DFT results

When 1:2 ordered perovskite Ba3MgTa2O9 is calculated with r2SCAN+D3, the ε(0) is 26. Experimentally, it has a static permittivity of 24 (ceramic, sintered at 1640 C). When crednerite CuMnO2 is calculated with vdW-DF-cx, the calculated Eg (direct) is 0.68 eV. When tetragonal ordered Ba0.9Sr0.1TiO3 [P4, No. 75] is calculated with revPBE+D3, the lattice parameter a is 8.874 Å and the unit-cell parameter c is 8.152 Å. When monoclinic OsGe2 (osmium germanide) [C2/m, No. 12] is calculated with SCAN, the E_f is -0.1 eV atom⁻¹. We ran vdW-DF3-opt2 on GdFeO3-type YTiO3 and found that its net magnetic moment μ is 0.2 μ_B/atom. In experiments on YTiO3 (Pnma), the saturation moment per atom is 0.168 μB (orthorhombic GdFeO3-type perovskite, single crystal, 5 K, SQUID magnetometry). We ran HSE06+D3 on Cs2W3O9(TeO3) [P63] and found that its K0 is 61 GPa. When tetragonal MnPt intermetallic [P4/mmm, No. 123] is calculated with RPBE (remark: in its own antiferromagnetic order), the net magnetic moment μ is 0.0 μ_B/atom. When orthorhombic CeNiC2 (cerium nickel carbide) [Amm2, No. 38] is calculated with BLYP, the G (polycrystalline average) is 65.2 GPa, the Young's modulus of a randomly oriented polycrystal is 165 GPa, the Poisson coefficient ν in the isotropic approximation is 0.262, the C11 is 159 GPa, the C12 is 50.8 GPa and the C13 is 66.3 GPa. We ran HSE06 on orthorhombic CsTbCdSe3 (cesium terbium cadmium selenide) [Cmcm, No. 63] (remark: 4f levels left out) and found that its calculated electronic band gap is 3.1 eV. Experimentally, CsTbCdSe3 (Cmcm) has a band gap of 2.6 eV (single crystal, (001) face). When monoclinic B2 H4 O4 [P21/c, No. 14] is calculated with r2SCAN, the calculated Eg (direct) is 5.22 eV. When monoclinic K2Sn2S5 (potassium tin sulfide) [C2/c, No. 15] is calculated with vdW-DF2, the volume is 29 Å^3/atom. We ran PBE0 on trigonal SrGe2 and found that its E_f is -0.5 eV atom⁻¹. When rock-salt GdAs is calculated with vdW-DF3-opt2, the volume is 25 Å^3/atom. Experiment gives GdAs (Fm-3m) a volume of 25.08 Å³/atom (diffraction). When orthorhombic Mg2Cu intermetallic [Fddd, No. 70] is calculated with revTPSS, the E_f is -0.1 eV atom⁻¹. In experiments on it, the formation enthalpy is -6.95 kcal/mol (298 K). We ran rev-vdW-DF2 on hausmannite (Mn3O4) and found that its C33 is 146 GPa, its C44 is 42.8 GPa and its C66 is 25.6 GPa. We ran HSE06, corrected for spin-orbit coupling on orthorhombic O6 Rb1 Te2 Y1 [Pnma, No. 62] and found that its calculated electronic band gap is 4.5 eV. When cubic Nd3Te4 (neodymium telluride) [I-43d, No. 220] is calculated with r2SCAN+D3, the lattice parameter a is 9.493 Å. When Nd3Te4 (I-43d) is measured, a = 9.43 Å (Th3P4 type). We ran r2SCAN+D4 on antiperovskite MgNi3C and found that its net magnetic moment μ is 0.1 μ_B/atom. When scheelite ZrGeO4 is calculated with r2SCAN+D4, the C33 is 329 GPa, the C44 is 81.7 GPa and the C66 is 109 GPa. We ran B3LYP on orthorhombic Ba1 O8 Se1 V2 [Pnma, No. 62] (at the r2SCAN geometry) and found that its calculated Eg (direct) is 3.62 eV. In experiments on Ba1 O8 Se1 V2 (Pnma), the band gap is 2.13 eV (powder, UV-vis diffuse reflectance). When orthorhombic RhGe (rhodium germanide) [Pnma, No. 62] is calculated with r2SCAN, the E_f is -0.5 eV atom⁻¹. Experimentally, RhGe (Pnma) has a formation enthalpy of -113.8 kJ/mol (direct synthesis calorimetry). We ran PBE+U on rock-salt SmTe (valence configuration includes 4f) and found that its net magnetic moment μ is 3.0 μ_B/atom. We ran RPBE on Cs2HgSn3S8 [P212121] (remark: it relaxed far from the starting structure) and found that its volume is 40 Å^3/atom. In the lab, it shows a volume of 30.25 Å³/atom (293 K, diffraction). We ran PBE on L21 Ni2HfAl and found that its lattice parameter a is 6.095 Å. Measurements on it find a = 6.081 Å (Cu2MnAl type).